iron monoantimonide in P63/mmc, #194, magnetic ordering: ferromagnetic by LDA (remark: doubtful: it includes the strain energy of another functional's geometry) => ΔEf -0.02 eV atom⁻¹ [measured: FeSb (P63/mmc): formation enthalpy = -10 kJ/mol]
NbMoAl6 in P-6m2, #187 by MACE-MPA-0 (machine-learned potential) => ΔEf -0.23 eV atom⁻¹
YSc3In3N7 in R3m, #160 by PET-OMAD-S (machine-learned potential) => ΔEf -1.07 eV atom⁻¹
In2GaAlN4 in Cm, #8 by PET-OMat-S (machine-learned potential) => ΔEf -0.41 eV atom⁻¹
WNbSe2Te2 in P3m1 by LDA (remark: doubtful: it includes the strain energy of another functional's geometry) => ΔEf -0.46 eV atom⁻¹
SnCdSeTe in R3m, #160 by PET-OMAD-S (machine-learned potential) (remark: doubtful: it includes the strain energy of another functional's geometry) => ΔEf -0.34 eV atom⁻¹
stumpflite (PtSb) by r2SCAN (remark: doubtful: it includes the strain energy of another functional's geometry) => ΔEf -0.44 eV atom⁻¹ [measured: formation enthalpy = -105 kJ/mol (298.15 K, direct synthesis calorimetry)]
InGaAs2 in P3m1, #156 by PET-OMAD-S (machine-learned potential) => ΔEf -0.22 eV atom⁻¹